{"compound": "CuGaPPd4", "space_group": "P4/mmm", "method": "PBEsol", "formation energy per atom [eV/atom]": -0.51}
{"compound": "AgPdSc2", "space_group": "P4/mmm", "method": "HSE06", "c13 [GPa]": 77.12, "c33 [GPa]": 126.2, "c44 [GPa]": 40.65, "Poisson's ratio νH in the Hill approximation": 0.332, "isotropic aggregate VP [km/s]": 4.702, "aggregate shear-wave velocity VS [km/s]": 2.357}
{"compound": "ordered In0.8Al0.2Sb", "space_group": "I-4m2", "method": "B3LYP", "computed minimum vertical band gap [eV]": 0.632}
{"compound": "BeSe2", "space_group": "C2/m", "method": "PBEsol+D3(BJ)", "mean density of states in a window of roughly ±0.2 eV centred on EF [states/eV per atom]": 0.218, "mean Fermi speed [10⁵ m/s]": 4.470}
{"compound": "Mg6PbO8", "space_group": "Fm-3m", "method": "PBEsol", "formation energy per atom [eV/atom]": -2.29}
{"compound": "BaCdGaPd", "space_group": "R3m", "method": "r²SCAN", "wavenumber of the lowest-lying optical phonon at the Brillouin zone centre (negative if imaginary) [cm^-1]": 62.30}
{"compound": "ordered Sc2Te2.5S0.5", "space_group": "P-1", "method": "PET-OMAD-S (machine-learned potential)", "isotropic shear modulus μ (Hill approximation) [GPa]": 31.88, "aggregate Young's modulus Y (VRH) [GPa]": 77.28, "highest Γ-point phonon frequency of the simulation cell [cm^-1]": 269.5, "mixing energy relative to Sc2S3 and Sc2Te3 in the C2/c structure [meV atom⁻¹]": 18.7, "Poisson's ratio νH in the Hill approximation": 0.212, "isotropic aggregate VP [km/s]": 4.066}
{"compound": "silver tetrachloroaluminate (AgAlCl4)", "space_group": "I-4", "method": "PET-OMAD-S+D3(BJ) (machine-learned potential)", "remark": "doubtful: it relaxed to a cell whose proportions differ from the given one's by over 8%", "formation energy per atom [eV/atom]": -1.21}
{"compound": "Na2ThPbSeS3", "space_group": "Pm", "method": "PBEsol", "elastic Debye temperature θD [K]": 226.9}
{"compound": "Ba2As", "space_group": "I4/mmm", "method": "rMS-RPBEl", "formation energy per atom [eV/atom]": -0.87}
{"compound": "AcH6Rh", "space_group": "R-3m", "method": "sX-LDA", "remark": "without LO-TO splitting", "highest-frequency Γ mode without LO–TO splitting [cm^-1]": 2040}
{"compound": "AgAu", "space_group": "P-6m2", "method": "HSE06", "remark": "without LO-TO splitting", "highest-frequency Γ mode without LO–TO splitting [cm^-1]": 127}
{"compound": "zinc-blende InP", "space_group": "F-43m", "system": "+1.2% shear strain between [110] and [001]", "method": "PBEsol on HSE06 bands with spin–orbit coupling", "one-third of the trace of the electron mobility tensor at 300 K [cm²/Vs]": 4051, "300 K hole mobility μp, avg. over crystal directions [cm²/Vs]": 210.0, "observed": "unstrained InP (F-43m): hole mobility 200 cm²/(V s) (300 K, handbook's upper value for pure samples); unstrained InP (cubic, F-43m): electron mobility 4600 cm²/(V s) (300 K)"}
{"compound": "CdZn2S3", "space_group": "I-4m2", "method": "HSE06", "computed minimum vertical band gap [eV]": 2.778}
{"compound": "HNaTe", "space_group": "P21/m", "method": "HSE06", "remark": "without LO-TO splitting", "highest-frequency Γ mode without LO–TO splitting [cm^-1]": 2075}
{"compound": "PbSeTeZn", "space_group": "P3m1", "method": "r²SCAN", "V/N [Å³/atom]": 32.8}
{"compound": "Ba2CaSnTe4", "space_group": "P2/m", "method": "PBEsol", "wavenumber of the lowest-lying optical phonon at the Brillouin zone centre (negative if imaginary) [cm^-1]": 39.32, "mean high-frequency relative permittivity": 8.790, "zero-frequency electronic refractive index (directional average)": 2.965}
{"compound": "CuHfNb", "space_group": "P4/nmm", "method": "PBEsol", "density [g/cm³]": 11.10, "average distance from each atom to its closest neighbor [Å]": 2.710, "lattice parameter a [Å]": 3.293, "c [Å]": 9.244, "avg. NN distance at the Nb site (14 neighbors) [Å]": 3.035}
{"compound": "Ag2Pd3Sn2", "space_group": "R3m", "method": "PBEsol", "c33 [GPa]": 179.2, "c44 [GPa]": 24.77, "Poisson's ratio νH in the Hill approximation": 0.396, "isotropic aggregate VP [km/s]": 4.020, "aggregate shear-wave velocity VS [km/s]": 1.668, "elastic Debye temperature θD [K]": 215.0}
{"compound": "AgCd4LaMg", "space_group": "P4/mmm", "method": "r²SCAN", "V/N [Å³/atom]": 25.1}
{"compound": "MoSi", "space_group": "Pm-3m", "method": "rev-vdW-DF2", "V/N [Å³/atom]": 14.1}
{"compound": "HfTe", "space_group": "I41md", "system": "+6.75% shear strain between [110] and [001]", "method": "PBEsol", "strain energy Es [meV atom⁻¹]": 17.21, "shear stress [GPa]": 3.679}
{"compound": "CaHfNbIr2", "space_group": "I-4m2", "method": "r2SCAN-L", "computed band gap [eV]": 0.00}
{"compound": "ScTaO4", "space_group": "I41md", "system": "on the lattice of IrTaO4", "method": "LDA", "computed band gap [eV]": 3.25}
{"compound": "GaInLa2O6", "space_group": "R-3", "method": "r²SCAN", "formation energy per atom [eV/atom]": -2.85}
{"compound": "Al2GaZr", "space_group": "I4/mmm", "method": "PBEsol", "c13 [GPa]": 45.47, "c33 [GPa]": 212.7, "c44 [GPa]": 88.18, "Poisson's ratio νH in the Hill approximation": 0.197, "isotropic aggregate VP [km/s]": 6.545, "aggregate shear-wave velocity VS [km/s]": 4.020}
{"compound": "CaS3Sn2", "space_group": "I4/mmm", "system": "ε_[100] = +0.5%, uniaxial", "method": "PBEsol", "computed band gap [eV]": 0.00}
{"compound": "ordered Ta0.5Nb0.5Ru", "space_group": "P4/mmm", "method": "PBEsol", "mean density of states in a window of roughly ±0.2 eV centred on EF [states/eV per atom]": 0.845, "mean Fermi speed [10⁵ m/s]": 4.128, "isotropic shear modulus μ (Hill approximation) [GPa]": 88.25, "aggregate Young's modulus Y (VRH) [GPa]": 237.5, "c11 [GPa]": 426.9, "c12 [GPa]": 154.3}
{"compound": "PPt5Si", "space_group": "P4/mmm", "method": "HSE06", "remark": "doubtful: it includes the strain energy of another functional's geometry", "formation energy per atom [eV/atom]": -0.48}
{"compound": "Lu3P6YZr2", "space_group": "Amm2", "system": "(010) biaxial strain, ε = -1.5%", "method": "HSE06", "V/N [Å³/atom]": 19.7}
{"compound": "TaNbCu3Al3", "space_group": "P4mm", "method": "mBEEF", "formation energy per atom [eV/atom]": -0.07}
{"compound": "MgSnSeO6", "space_group": "P312", "method": "PBEsol", "formation energy per atom [eV/atom]": -1.43}